Computed values

r²SCAN+rVV10 run on CoLa₃ in Pnma, no. 62, (001) facet, 16.2 Å film finished: work function = 2.64 eV
DFT (r2SCAN) run on Pd₄Si, film, in (101) orientation,, about 9 Å thick, with Au for the outermost Pd finished: work function = 4.88 eV
DFT (r2SCAN) run on CuFePd₃ in Cmcm, no. 63, (100) facet, 5.8 Å film finished: calculated band gap = 0.00 eV
BEEF-vdW run on Co₅Fe in P6̄2m, no. 189, Mn atom occupying a Fe lattice site (Mn_{Fe}), 1 in 6 finished: density of states within about 0.4 eV of the Fermi level = 1.167 states/eV per atom, spin polarisation near the Fermi level = -58.13 %, net spin moment of the cell = 64.23 μB, largest spin moment on one atom = 2.958 μB
BLYP run on KCO₂H in Cmcm, no. 63 (remark: doubtful: it includes the strain energy of another functional's geometry) finished: formation energy = -1.39 eV per atom; vs measured: formation enthalpy -679.7 kJ/mol (298.15 K, critically evaluated thermochemical data)
DFT-LDA run on Ag₅Cu₄ in I4mm, no. 107, neutral Ag vacancy (V_{Ag}) (site 4 of 5), 36-atom cell finished: density of states within about 0.4 eV of the Fermi level = 0.292 states/eV per atom
DFT (PBEsol) run on Na2PtC6N6 in P-31m finished: elastic constant C44 = 16.47 GPa, Poisson's ratio (Hill average) = 0.304, longitudinal speed of sound in a polycrystal = 3.536 km/s, transverse speed of sound in a polycrystal = 1.878 km/s, elastic Debye temperature = 242.6 K
WC run on CrNb₂Ru in P4/mmm, no. 123, (110) facet, 4.4 Å film finished: work function = 4.08 eV
WC run on S₃Sc₂ in C2/c, no. 15, (010) facet, 5.4 Å film finished: ionization energy = 5.57 eV
DFT (r2SCAN) run on GdRhSi in Pnma, no. 62, (110) facet, 7.3 Å film (remark: doubtful: it includes the strain energy of another functional's geometry) finished: surface energy = 1.76 J/m²
hybrid DFT (HSE06) run on Al₃Cu₂NiScY₂ in Amm2, no. 38, neutral Cu vacancy (V_{Cu}), 36-atom cell, from the pure elements (remark: doubtful: it includes the strain energy of another functional's geometry) finished: formation energy = 0.95 eV
DFT (PBEsol) run on Ca₂GeS₄ in Fddd, no. 70, (001) facet, 7.5 Å film finished: ionization energy = 6.27 eV
DFT (r2SCAN) run on CuNiZr₂ in P2₁/m, no. 11, (001) facet, 11.9 Å film finished: mean distance to the nearest neighbour = 2.569 Å, distance between the film's outermost nuclei = 10.64 Å, shortest distance between two atoms = 2.466 Å
PBEsol+U run on CrIrO₈Sc₂ in Cmmm, no. 65, neutral O vacancy (V_{O}) (next to 1 Cr and 2 Sc), 24-atom cell (remark: doubtful) finished: density of states within about 0.4 eV of the Fermi level = 0.442 states/eV per atom, spin polarisation near the Fermi level = 7.84 %, net spin moment of the cell = 1.859 μB, largest spin moment on one atom = 2.223 μB
MACE-MPA-0 (machine-learned potential) run on LiGaPb2O6 in P-31m finished: volume = 12.4 Å³ per atom
r²SCAN+D3(BJ) run on Be₂F₈K₂Sr in R3̄m, no. 166, Ga atom occupying a Be lattice site (Ga_{Be}), 1 in 8 finished: substitution energy = 5.42 eV